## CaGe₅(P₂Se₆)₃ (P1)
HSE06, on the structure from r2SCAN+rVV10, of the electrons alone, at long wavelengths results
Δn (HSE06): 0.241
refractive index n (HSE06): 2.790

## W3MoS8 (P-6m2)
HSE06, on the structure from r2SCAN+rVV10, of the electrons alone, at long wavelengths results
Δn (HSE06): 1.341
refractive index n (HSE06): 3.244

## 2H-MoSe₂ (P6₃/mmc)
HSE06, on the structure from r2SCAN+D4, of the electrons alone, at long wavelengths results
Δn (HSE06): 1.441
refractive index n (HSE06): 3.527
lab value: size of the birefringence 1.44 (layered, uniaxial, at 1550 nm, optically negative, spectroscopic ellipsometry), refractive index 4.22

## Gd₂Sn₂O₇ (Fd-3m)
HSE06, on the structure from r2SCAN, of the electrons alone, at long wavelengths results
Δn (HSE06): 0.000
refractive index n (HSE06): 1.985

## SiC₃ (F-43m)
HSE06, on the structure from r2SCAN, of the electrons alone, at long wavelengths results
Δn (HSE06): 0.000
refractive index n (HSE06): 2.006

## Pb3Hf2S7 (Cmc21)
HSE06, on the structure from r2SCAN+rVV10, of the electrons alone, at long wavelengths results
Δn (HSE06): 0.047
refractive index n (HSE06): 2.906

## CuGa₂AsSe₂ (I-4m2)
HSE06, on the structure from r2SCAN, of the electrons alone, at long wavelengths results
Δn (HSE06): 0.011
refractive index n (HSE06): 2.978

## SrGeO3 (P-1)
HSE06, on the structure from r2SCAN, of the electrons alone, at long wavelengths results
Δn (HSE06): 0.018
refractive index n (HSE06): 1.702